- B31 NiSi, +1% biaxial strain in the (001) plane: PET-OMAD-S (machine-learned potential) mean atomic volume 11.9 A^3/atom; vs experimental value: unstrained NiSi (Pnma): volume = 12.09 Å³/atom (diffraction)
- MoS2, sheet, +1.2% biaxial strain in its plane: non-SCC DFTB+LJ (tight binding) (remark: without LO-TO splitting) top zone-centre optical mode 716 cm⁻¹
- monoclinic Nb2O5 (space group P21/m): r²SCAN (remark: doubtful: it includes the strain energy of another functional's geometry) total energy with respect to the C2/c structure 64.52 meV per atom
- cubic ScCd2 (space group Fd-3m), on the lattice of ScAl2: RPBE computed band gap E_g 0.00 eV
- pyrite-type PtP2, +3% biaxial strain in the (001) plane: GGA-PBEsol computed band gap E_g 0.83 eV
- Cu3Au-type PdCu3: CHGNet 0.3.0 (machine-learned potential) isotropic shear modulus μ (Hill approximation) 30.08 GPa, aggregate Young's modulus Y (VRH) 84.28 GPa, elastic stiffness coefficient c11 161.4 GPa, elastic stiffness coefficient c12 132.1 GPa, elastic stiffness coefficient c44 48.52 GPa, ν_VRH 0.401
- orthorhombic HfGeSi2O8 (space group Pmmm), +3.6% uniaxial strain along [100], other dimensions held: HSE06@PBE computed minimum direct energy gap 3.223 eV
- Hf2NbN3 (space group I4/mmm), +1.2% uniaxial strain along [001]: r²SCAN cell parameter a 3.159 Å, c lattice constant 13.69 Å, crystallographic density D_x 11.96 g cm⁻³, avg. NN distance r_NN 2.200 Å, d_min(N–first shell) 2.161 Å, longest N–X distance (X = first-shell neighbor) 2.352 Å